First-principles data

La₂ScYO₆ [P4/mmm]
functional: DFT (PBE)
remark: doubtful
CBM effective mass: 2.11 m₀

ordered Hf₀.₅Ti₀.₅O₂ [Pmmn]
functional: DFT-LDA
remark: doubtful: it includes the strain energy of another functional's geometry
formation energy from the elements: -3.6 eV atom⁻¹
measured: HfTiO4 (orthorhombic alpha-PbO2 type, disordered, Pbcn): formation enthalpy -2034 kJ/mol (powder, 298 K, oxide-melt solution calorimetry with tabulated oxide enthalpies)

ordered Sn₀.₂₅Ge₀.₂₅Si₀.₅O₂ [Cmm2]
functional: PBEsol+D3
remark: doubtful: it includes the strain energy of another functional's geometry
formation energy from the elements: -2.2 eV atom⁻¹

AlCu [P4/nmm]
functional: rSCAN
remark: doubtful: it includes the strain energy of another functional's geometry
formation energy from the elements: -0.1 eV atom⁻¹
measured: AlCu (C2/m): formation enthalpy -9.5 kcal/mol (298 K)

B₃AlP₂Sb₂ [Amm2], shear strain of +1.8% between the [100] and [010] directions
functional: PET-OMAD-S (machine-learned potential)
E(ε) − E(0): 0.715 meV atom⁻¹
shear stress component: 0.740 GPa

Hf₄CN₃ [C2/m], 46% unlike-species pairs, C2/m ordering
functional: PET-OMAD-S (machine-learned potential)
formation energy from the elements: -1.8 eV atom⁻¹

AlN, atomically thin sheet, uniaxially strained by -1.6% along a shortest lattice vector
functional: DFT (PBE)
conduction band minimum below the vacuum level: 2.4 eV

InSn [P6₃/mmc]
functional: DFT (PBEsol)
formation energy from the elements: 0.1 eV atom⁻¹

Sc₂CdS₄ thiospinel
functional: DFT-LDA
density: 3.707 g cm⁻³
average nearest-neighbor distance ⟨dNN⟩: 2.494 Å
cell parameter a: 10.58 Å
average Sc-site bond length (6 nearest neighbors): 2.544 Å
measured: a = 10.733 Å (spinel)

TiSnS₂Se₂ [Cm], under uniaxial strain of -1.2% in the [100] direction
functional: PET-OMat-S (machine-learned potential)
cell volume per atom: 24 Å³/atom

ordered Hf₀.₂Ti₀.₈N [Immm], shear strain of +1.2% between the [010] and [001] directions
functional: MACE-MPA-0 (machine-learned potential)
E(ε) − E(0): 0.555 meV atom⁻¹
shear stress component: 1.477 GPa

AuPd₃ [Pm3̄m], using the AuCu₃ cell parameters
functional: DFT (r2SCAN)
Fermi velocity averaged over the Fermi surface: 3.630 10⁵ m/s